DFT results

| crystal | symmetry | case | functional | remark | result | experimental value |
|---|---|---|---|---|---|---|
| Au1 S1 Sc1 Te1 | R3m | - | PBE | - | E_form -0.74 eV/atom | - |
| Fe | Im-3m | ferromagnetic order | PBEsol | - | density of states within about 0.4 eV of the Fermi energy 0.884 states/eV per atom; spin polarization P close to the Fermi level 37.13 %; maximum site-projected spin moment 2.116 μ_B | Fe (bcc, Im-3m): ordered moment = 2.2 μB (for Fe, 0 K, neutron diffraction) |
| TaAu7 | Im-3m | - | revPBE | - | E_form 0.22 eV/atom | - |
| WMoAl10 | P312 | - | PET-MAD-S 1.6 (machine-learned potential) | - | E_form -0.22 eV/atom | - |
| SnCSi2O8 | C2 | -2.25% biaxial strain in the (001) plane, other dimensions held | SCAN | doubtful | directional harmonic mean hole mass ⟨1/mh*⟩⁻¹ 3.443 mₑ | - |
| Co3Cu2 | P3m1 | -1% biaxial strain in the (0001) plane | PBE | - | density of states within about 0.2 eV of the Fermi energy 0.819 states/eV per atom; spin polarization P close to the Fermi level -59.47 %; maximum site-projected spin moment 1.625 μ_B; energy relative to the unstrained structure 2.976 meV per atom; average of the two in-plane principal stresses (tension taken as positive) -4.179 GPa | - |
| MgCdCo4O6 | P3m1 | +2.25% biaxial strain in the (0001) plane | PBE | - | volume per atom 12.9 Å^3/atom | - |
| Ga2AlAs3 | Imm2 | -1% biaxial strain in the (001) plane | PBEsol+D3(BJ) | - | calculated minimum vertical band gap 1.100 eV | - |
| C2 Ge3 Si4 Sn1 | R3m | - | r2SCAN | doubtful: it includes the strain energy of another functional's geometry | E_form 0.38 eV/atom | - |
| ordered In0.5Ga0.5Se | - | two-dimensional crystal | optB86b-vdW | doubtful | valence band maximum below the vacuum level 6.00 eV | - |
| Ba1 Hf1 O6 Pb1 Sr1 | Pmm2 | - | MACE-MPA-0 (machine-learned potential) | - | lowest Γ-point phonon frequency excluding acoustic modes (imaginary reported as negative) -95.38 1/cm | - |
| ordered Hf0.5Zr0.5O2 | Pmmn | under +4.5% shear between [100] and [001] | PET-MAD-S 1.6 (machine-learned potential) | - | energy relative to the unstrained structure 1.621 meV per atom; shear stress component 0.975 GPa | - |
| Se4 Ta1 W1 | P-3m1 | +0.8% [1-100] uniaxial strain | PBE+D3(BJ) | - | density of states within about 0.4 eV of the Fermi energy 0.352 states/eV per atom; energy relative to the unstrained structure 0.634 meV per atom; uniaxial stress σ (positive in tension) 1.286 GPa | - |
| Ag2 Ba2 C1 Se1 | P-6m2 | external pressure of 0.5 GPa | TPSS | doubtful | density of states within about 0.2 eV of the Fermi energy 0.088 states/eV per atom | - |
| Al1 Ga3 N1 P3 | R3m | - | HSEsol | - | calculated minimum vertical band gap 0.992 eV | - |
| I8 Sn1 Ti1 | P2 | - | PET-OMAD-S+D3(BJ) (machine-learned potential) | - | bulk modulus K 19 GPa | - |
| monoclinic HfO2 | P21/c | at 2.5 GPa | GLLB-SC | - | me* 1.32 mₑ | - |
| Se2 Te1 Zn3 | P-3m1 | - | HSE06 | - | calculated bandgap energy 0.00 eV | - |
| Be3 Cu1 | C2/m | - | LDA | - | a 7.852 Å; b-axis lattice constant 2.658 Å; cell length c 7.108 Å; ρ_calc 4.483 g/cm3; average nearest-neighbour interatomic distance 2.189 Å; β (conventional cell) 115.2 ° | - |
| Cu2 Mg1 N2 | P-3m1 | - | PBE | - | volume per atom 10.7 Å^3/atom | - |
| Lu1 O3 Sc1 | P3m1 | - | r2SCAN | - | calculated bandgap energy 4.05 eV | - |
| C | - | sheet, -2.4% biaxial strain in its plane | CHGNet 0.3.0 (machine-learned potential) | - | lowest Γ-point phonon frequency excluding acoustic modes (imaginary reported as negative) 292.9 1/cm | - |
| S1 Se2 Zn3 | Cmc21 | -3% equibiaxial strain in (100) | GLLB-SC | - | me* 0.15 mₑ | - |
| ordered In0.75Ga0.25N | P3m1 | - | PBE | - | E_form 0.00 eV/atom | - |
| In1 Li1 Se2 | P3m1 | - | PET-MAD-S 1.6 (machine-learned potential) | without LO-TO splitting | highest Γ-point phonon frequency 388 1/cm | - |
| SrGaSi2 | P4/mmm | at 0.5 GPa | PBE | - | density of states within about 0.2 eV of the Fermi energy 0.527 states/eV per atom | - |
| WSnTe4 | P3m1 | - | rev-vdW-DF2 | - | density of states within about 0.2 eV of the Fermi energy 0.646 states/eV per atom | - |
| Bi2 Fe1 I2 Os1 | P2/m | - | PBEsol | - | a 5.815 Å; b-axis lattice constant 3.795 Å; cell length c 6.484 Å; ρ_calc 10.69 g/cm3; average nearest-neighbour interatomic distance 2.598 Å; β (conventional cell) 94.64 ° | - |
| Ba2 O9 Sr1 Ti3 | Pmm2 | - | rigid-ion Morse (force field) | doubtful | volume per atom 12.6 Å^3/atom | - |
| CaHgGeSb2 | P-6m2 | -0.8% biaxial strain in the (0001) plane | r2SCAN | - | strain perpendicular to the (0001) plane 1.128 % | - |
| R-phase BiFeO3 | - | - | MACE-MPA-0 (machine-learned potential) | - | volume per atom 13.1 Å^3/atom | volume = 12.46 Å³/atom (298 K, diffraction) |
| ordered InSe0.5S0.5 | - | two-dimensional crystal, -1.2% in-plane biaxial strain | PBEsol | doubtful | electron affinity χ 4.40 eV | - |